Simulation summary

Task: estimate the HISS result for 1T-TiTe2 (space group P-3m1) (+4.5% shear strain between [1-100] and [11-20]).
Answer: calculated bandgap energy 0.0 eV
Experimentally, unstrained TiTe2 (P-3m1) has a band gap of 0 eV (metallic, no gap).

Task: estimate the rVV10 result for Cd2ScGe (space group P4/mmm).
Answer: atomic volume 21 Å^3/atom